## Cd₃AuCa in I4mm
DFT-r2SCAN results
cell volume per atom: 24 Å3/atom

## MoBaO₄ in I4₁/amd
DFT-PBEsol results
cell volume per atom: 19 Å3/atom
measured: MoBaO4 (I41/a): volume 16.67 Å³/atom (298 K, diffraction)

## C₁₈H₈N₄O₂ in C2/m, at 1.5 GPa
HSE06+D3 results
cell volume per atom: 9 Å3/atom
measured: C18H8N4O2 (C2/m) at ambient pressure: volume 10.04 Å³/atom (296 K, diffraction)

## InGa₄N₃Bi₂ in R3m
DFT-PBEsol results
cell volume per atom: 18 Å3/atom

## Ca₃SrSiGe in Pmc2₁
MACE-MPA-0+D3(BJ) (machine-learned potential) results
cell volume per atom: 28 Å3/atom

## TiSe2 in R-3m, +2.4% biaxial strain in the (0001) plane
rev-vdW-DF2 results
cell volume per atom: 23 Å3/atom
measured: unstrained TiSe2 (P-3m1): volume 21.60 Å³/atom (diffraction)

## La₃AsS₃ in P2₁/m, +0.8% uniaxial strain along [001]
DFT-HSE06 results
cell volume per atom: 29 Å3/atom

## NbNaS₂ in P-6m2
LAK results
cell volume per atom: 19 Å3/atom
measured: NbNaS2 (P63/mmc): volume 17.81 Å³/atom (diffraction)

## Pt₄Se in P-42₁c
MS-PBEl results
cell volume per atom: 16 Å3/atom

## chalcopyrite AlCuTe₂, -1.5% biaxial strain in the (001) plane
DFT-PBEsol results
cell volume per atom: 27 Å3/atom

## CuPdCo₄ in P-6
SevenNet-l3i5 (machine-learned potential) results
cell volume per atom: 12 Å3/atom

## Na₂HI in P4/mmm
DFT-HSE06 results
cell volume per atom: 28 Å3/atom

## NiFe₂B in I-4, +3% uniaxial strain along [100]
PET-OMat-S (machine-learned potential) results
cell volume per atom: 10 Å3/atom

## AuSrO₂ in Cmmm
DFT-r2SCAN results
cell volume per atom: 16 Å3/atom

## Zn₄N₂Se in Cmcm
PET-OMat-S (machine-learned potential) results
cell volume per atom: 13 Å3/atom

## ZnBaC₂O₆ in R-3m
MACE-MPA-0 (machine-learned potential) results
cell volume per atom: 13 Å3/atom

## SbPTe in P4/nmm
HSE06+D3(BJ) results
cell volume per atom: 23 Å3/atom

## SnNi in C2/m
MACE-MPA-0 (machine-learned potential) results
cell volume per atom: 17 Å3/atom
measured: SnNi (P63/mmc): volume 18.18 Å³/atom (diffraction)

## V₂Ti₃N₄ in C2/m, at 4 GPa
SOGGA results
cell volume per atom: 10 Å3/atom

## CrB-type ScSi, +1% biaxial strain in the (100) plane
DFT-PBEsol results
cell volume per atom: 18 Å3/atom

## PoBiBr in P3m1
vdW-DF-cx results
cell volume per atom: 34 Å3/atom

## Pt in R-3m, -2% biaxial strain in the (0001) plane
PET-MAD-S 1.6 (machine-learned potential) results
cell volume per atom: 15 Å3/atom
measured: unstrained Pt (Fm-3m): volume 15.08 Å³/atom (diffraction)

## Co₆TiSi₅ in Cmmm, at 3 GPa
DFT-r2SCAN results
remark: doubtful
cell volume per atom: 11 Å3/atom

## CuNi₂Co₃ in P4mm
PET-OMat-S (machine-learned potential) results
cell volume per atom: 11 Å3/atom

## Hf₅Se₄ in I4/m
HISS results
cell volume per atom: 21 Å3/atom

## Al₂HgTe₄ in P-42m
DFT (LDA) results
cell volume per atom: 31 Å3/atom

## K2SiAsP in Ima2, -0.8% uniaxial strain along [001]
DFT-PBEsol results
cell volume per atom: 28 Å3/atom

## PdSe2 in Pa-3
GAM results
cell volume per atom: 23 Å3/atom
measured: PdSe2 (Pbca): volume 21.20 Å³/atom (diffraction)

## Al₂BN₂As in P3m1
r²SCAN-L results
cell volume per atom: 12 Å3/atom

## C₂₀H₈S₂ in P2₁/c, at 4 GPa
HSE06+D3 results
cell volume per atom: 9 Å3/atom
measured: C20H8S2 (P21/c) at ambient pressure: volume 10.75 Å³/atom (173 K, diffraction)

## Fe₂VB₄ in Immm
DFT-PBEsol results
cell volume per atom: 8 Å3/atom

## In₂Au₃Pd₂Ni₂ in P1, Cm order
DFT-PBEsol results
cell volume per atom: 16 Å3/atom